Simulation summary

Crystal; Space group; Case; expt.; Theory; Result
BGaIrNi2; P4/mmm; -; -; OFR2; DOS within ~0.2 eV of E_F 0.529 states/eV per atom
C4Ta3Zr; Pmmm; -; -; r²SCAN+SOC; DOS within ~0.2 eV of E_F 0.309 states/eV per atom
Ag2AuO6Pd3; P2/m; -; -; DFT-PBEsol; "longitudinal wave velocity of the polycrystalline aggregate 4.539 km s⁻¹; transverse sound velocity v_t of the polycrystalline aggregate 1.675 km s⁻¹; elastic Debye temperature θ_D 238.0 K"
Sr3Ca3GeO8; C2/m; +3% biaxial strain in the (001) plane; -; DFT-r2SCAN; "E_strain 18.18 meV/atom; mean in-plane stress σ_∥ (positive = tensile) 5.880 GPa"
Ga2InPSb2; I-4m2; with the lattice vectors of InGa2PAs2; -; r²SCAN+D3(BJ); theoretical band gap E_g 0.3 eV
Ac2SH4; R-3m; -; -; DFT-r2SCAN; hole conductivity effective mass (directional harmonic mean) 0.442 mₑ
BiSbSe2Te; P2_1/m; under 3 GPa; BiSbSe2Te (tetradymite solid solution, R-3m) at ambient pressure: band gap = 0.3 eV (77 K, scanning tunneling spectroscopy); rVV10; theoretical minimum direct band gap 0.212 eV
S3Se2TeZr3; Cm; +0.75% isotropic strain within the (001) plane; -; OFR2; theoretical band gap E_g 0.2 eV